rhombohedral ordered Cd0.2Zn0.8Te (R3m); LDA (remark: doubtful: it includes the strain energy of another functional's geometry); heat of formation: -0.36 eV/atom
tetragonal MgSO4 (I-4), +1% uniaxial strain along [001]; GGA-PBEsol; cell volume per atom: 17.4 A^3/atom; vs experimental value: unstrained MgSO4 (Pnma): volume 11.30 Å³/atom (4 K, diffraction)